DFT results

According to PBE+D3(BJ), hexagonal W3ReSe8 (P-6m2) (under 3 GPa pressure) has a volume of 18.7 Å³ per atom.

As measured, unstrained CdSe (P63mc) has a volume of 28.05 Å³/atom (diffraction). At the PBEsol level, wurtzite CdSe (uniaxial strain ε = +2% along [0001]) shows a volume of 28.5 Å³ per atom.

At the r²SCAN level, spinel Y2CdS4 (Fd-3m) (-3% biaxial strain in the (001) plane) shows a volume of 24.8 Å³ per atom.

At the SCAN level, Fe<sub>2</sub>PtPd<sub>3</sub>Ni<sub>6</sub> (Pmm2) shows a volume of 12.2 Å³ per atom.

According to GFN1-xTB (tight binding), ordered AgI<sub>0.5</sub>Br<sub>0.5</sub> (Imm2) has a volume of 27.1 Å³ per atom.

According to rev-vdW-DF2, GeBiSbSe<sub>4</sub> (R3m) has a volume of 26.6 Å³ per atom.

As measured, CaSiO3 (P-1) has a volume of 12.18 Å³/atom (diffraction). At the MACE-MPA-0 (machine-learned potential) level, cubic CaSiO3 perovskite (Pm-3m) shows a volume of 9.4 Å³ per atom.

According to RPBE, cubic BaMoO<sub>3</sub> has a volume of 13.7 Å³ per atom.